compound & symmetry & system & method & remark & average volume per atom [Å3/atom] & lab value \\
\hline
CsCl-type YIr & - & - & PET-OMAD-S (machine-learned potential) & - & 19.4 & volume = 19.65 Å³/atom (diffraction) \\
elemental silver (Ag) & - & - & PBE & - & 17.8 & volume = 17.06 Å³/atom (diffraction) \\
MgAgAs-type LuPtSb & - & - & PBEsol & - & 22.4 & - \\
InB$_{3}$N$_{4}$ & P-43m, cubic & - & r²SCAN & - & 8.1 & - \\
titanium mononitride (TiN) & - & 5 GPa & r²SCAN & - & 9.4 & TiN (Fm-3m) at ambient pressure: volume = 9.51 Å³/atom (diffraction) \\
CrB-type calcium monosilicide & Cmcm, orthorhombic & under biaxial strain of +1.6% in the (001) plane & PET-OMAD-S (machine-learned potential) & - & 23.6 & unstrained CaSi (Cmcm): volume = 24.22 Å³/atom (diffraction) \\
IrCu2Al3 & P4/mmm & - & LDA & - & 12.7 & - \\
AgIn$_{3}$ & P-3m1, trigonal & - & SevenNet-0 (machine-learned potential) & doubtful: it relaxed to a cell whose proportions differ from the given one's by over 8% & 24.8 & - \\
α-germanium monotelluride & - & under biaxial strain of +1.2% in the (0001) plane & PBEsol & - & 26.5 & unstrained GeTe (Fm-3m): volume = 26.81 Å³/atom (diffraction) \\
zinc-blende mercuric selenide & F-43m, cubic & - & PBEsol & - & 29.0 & volume = 28.07 Å³/atom (diffraction) \\
ordered K$_{0.25}$Li$_{0.75}$Br & Pm-3m, cubic & - & r²SCAN & - & 25.7 & - \\
dibarium nitride (Ba$_{2}$N) & R-3m, rhombohedral & 1 GPa & PBEsol & - & 31.7 & Ba2N (R-3m) at ambient pressure: volume = 35.03 Å³/atom (293 K, diffraction) \\